{"formula": "Pb3NBi", "sg": "Pm-3m", "xc": "PET-OMAD-S (machine-learned potential)", "remark": "without LO-TO splitting", "ω_max(Γ) [cm⁻¹]": 70}
{"formula": "DyNiPb4", "sg": "Cmcm, #63", "xc": "DFT-PBE", "heat of formation [eV atom⁻¹]": -0.08}
{"formula": "LaO4Ta", "sg": "Cmc21, #36", "xc": "DFT-PBEsol", "remark": "doubtful: it includes the strain energy of another functional's geometry", "heat of formation [eV atom⁻¹]": -3.40}
{"formula": "MnO2", "sg": "I41/amd, #141", "xc": "DFT (LDA)", "remark": "not the ground state", "heat of formation [eV atom⁻¹]": -1.83, "experiment": "MnO2 (phase not stated): formation enthalpy = -520 kJ/mol, or -1.796 eV/atom (298 K)"}
{"formula": "MoTiSe3Te", "sg": "P21/m", "xc": "rev-vdW-DF2", "mean Mo-site bond distance (CN = 6) [Å]": 2.668}
{"formula": "CaMnSi", "sg": "P4/nmm, #129", "case": "+1.5% [001] uniaxial strain, lateral dimensions fixed", "xc": "revPBE", "mean density of states in a window of roughly ±0.2 eV centred on EF [states/eV per atom]": 0.661, "spin polarization ratio near the Fermi energy [%]": -33.31, "largest on-site spin moment [Bohr magnetons]": 2.487, "experiment": "unstrained CaMnSi (P4/nmm): ordered moment = 3.27 μB (powder, for Mn, neutron diffraction)"}
{"formula": "Cu9In2Sn", "sg": "P-3m1, #164", "xc": "DFT-PBEsol", "mean density of states in a window of roughly ±0.4 eV centred on EF [states/eV per atom]": 0.277}
{"formula": "anti-CdCl2-type Cs2O", "case": "at p = 4 GPa", "xc": "HSE06@PBE", "calculated lowest direct bandgap [eV]": 3.951, "experiment": "Cs2O (R-3m) at ambient pressure: smallest direct gap = 2.2 eV (powder, 4.2 K, optical absorption)"}
{"formula": "HfO8Ta2Ti", "sg": "C222, #21", "xc": "DFT-PBEsol", "heat of formation [eV atom⁻¹]": -2.96}
{"formula": "Al4As6In3N", "sg": "R3m, #160", "case": "fixed Ga3Al4NAs6 cell", "xc": "DFT-PBEsol", "calculated band gap [eV]": 0.00}
{"formula": "In3Al3N4P2", "sg": "Cm", "case": "on the lattice of Ga3Al3N4P2", "xc": "DFT-PBEsol", "mean density of states in a window of roughly ±0.4 eV centred on EF [states/eV per atom]": 0.066}
{"formula": "VTiC2", "sg": "P-6m2", "xc": "DFT (LDA)", "mean density of states in a window of roughly ±0.2 eV centred on EF [states/eV per atom]": 0.489, "average band velocity magnitude at EF [10⁵ m/s]": 4.165}
{"formula": "AsIn2P", "sg": "Pmm2, #25", "case": "+4.5% equibiaxial strain in (001), other strain components zero", "xc": "GFN1-xTB (tight binding)", "energy relative to the unstrained structure [meV/atom]": 39.26, "mean in-plane stress σ∥ (positive = tensile) [GPa]": 4.627}
{"formula": "Pb2SSe", "sg": "R-3m, #166", "case": "at p = 0.5 GPa", "xc": "DFT-PBEsol", "a [Å]": 4.229, "c-axis length [Å]": 20.71, "crystallographic density Dx [g/cm^3]": 8.160, "average nearest-neighbour interatomic distance [Å]": 2.971, "mean Pb-site bond distance (CN = 6) [Å]": 2.990}
{"formula": "Al2As2InSb", "sg": "Imm2, #44", "case": "under uniaxial strain of -0.8% in the [010] direction", "xc": "PET-OMAD-S (machine-learned potential)", "energy relative to the unstrained structure [meV/atom]": 0.435, "σ (uniaxial, tension positive) [GPa]": -0.640}
{"formula": "CoCu", "sg": "P63/mmc", "xc": "DFT (LDA)", "remark": "doubtful: it includes the strain energy of another functional's geometry", "heat of formation [eV atom⁻¹]": 0.18}
{"formula": "CdMgTe2", "sg": "P-4m2, #115", "case": "under uniaxial strain of +2.4% in the [001] direction", "xc": "PBE0@PBE", "calculated lowest direct bandgap [eV]": 2.897}
{"formula": "CdMg2O6Zn3", "sg": "Cm, #8", "case": "under uniaxial strain of -0.75% in the [001] direction", "xc": "DFT-r2SCAN", "remark": "doubtful: two programs disagree under PBEsol", "reciprocal of the direction-averaged inverse hole effective mass [m0]": 0.911}
{"formula": "AlKO4Si", "sg": "P31c, #159", "case": "(0001)-plane biaxial strain: -3%", "xc": "DFT-PBEsol", "a [Å]": 5.003, "c-axis length [Å]": 8.896, "crystallographic density Dx [g/cm^3]": 2.724, "average nearest-neighbour interatomic distance [Å]": 1.819, "minimum first-shell distance around Al [Å]": 1.743, "longest Al–neighbour distance in the first coordination sphere [Å]": 1.744, "experiment": "unstrained AlKO4Si (P31c): a = 5.157, c = 8.706 Å (diffraction); unstrained AlKO4Si (kalsilite, P63): density = 2.618 g/cm³ (X-ray density)"}
{"formula": "CdTe2Zn", "sg": "P-4m2, #115", "xc": "PET-OMAD-S (machine-learned potential)", "volume [Å3/atom]": 31.0}
{"formula": "Al2AsGa2P3", "sg": "Pm, #6", "case": "+1.6% [100] uniaxial strain, lateral dimensions fixed", "xc": "DFT-PBE", "me* [m0]": 0.26}
{"formula": "SSb4Se5", "case": "2D sheet, uniaxially strained in-plane by +1.6%, normal to a shortest lattice vector", "xc": "PBE0@PBE", "ionization potential (IP) [eV]": 6.31}
{"formula": "AgCu2Al", "sg": "R3m", "case": "at 6 GPa", "xc": "EAM (force field)", "volume [Å3/atom]": 13.8}
{"formula": "Hg3SeTe5Zn3", "sg": "P3m1, #156", "case": "(0001)-plane biaxial strain: +0.5%", "xc": "Stillinger-Weber (force field)", "volume [Å3/atom]": 30.0}
{"formula": "HgSi4", "sg": "Ccce, #68", "case": "fixed CuSi4 cell", "xc": "PET-OMAD-S (machine-learned potential)", "largest normal-mode wavenumber at the simulation cell's Brillouin-zone center [cm⁻¹]": 510.0}
{"formula": "Mo2S3Se", "sg": "P3m1, #156", "case": "[11-20]–[0001] shear strain: +1.2%", "xc": "GFN1-xTB (tight binding)", "remark": "doubtful: it relaxed to a cell whose proportions differ from the given one's by over 8%", "reciprocal of the direction-averaged inverse hole effective mass [m0]": 1.214, "energy relative to the unstrained structure [meV/atom]": 0.055, "σ_shear [GPa]": 0.080}
{"formula": "I2InTl", "sg": "P4/mmm, #123", "xc": "r²SCAN+rVV10", "me* [m0]": 0.27}
{"formula": "GaIn4P5", "sg": "Imm2, #44", "xc": "DFT-PBE", "reciprocal of the direction-averaged inverse hole effective mass [m0]": 0.103}
{"formula": "KMgH3", "sg": "Pm-3m", "case": "-0.75% biaxial strain in the (001) plane", "xc": "DFT-r2SCAN", "energy relative to the unstrained structure [meV/atom]": 0.478, "mean in-plane stress σ∥ (positive = tensile) [GPa]": -0.642}
{"formula": "Fe6GeSi", "sg": "P4/mmm, #123", "case": "(001)-plane biaxial strain: -2%", "xc": "DFT-PBE", "magnetic moment [μB per atom]": 1.57}
{"formula": "ScGaN2", "sg": "R-3m", "xc": "PET-OMAD-S (machine-learned potential)", "shear modulus (VRH average) [GPa]": 97.49, "Young's modulus (Voigt–Reuss–Hill average) [GPa]": 254.7, "elastic constant C11 [GPa]": 424.5, "elastic constant C12 [GPa]": 143.2, "elastic constant C13 [GPa]": 106.8, "elastic constant C33 [GPa]": 412.9}
{"formula": "Hf2O6PbSn", "sg": "P4/mmm, #123", "xc": "WC", "calculated band gap [eV]": 1.98}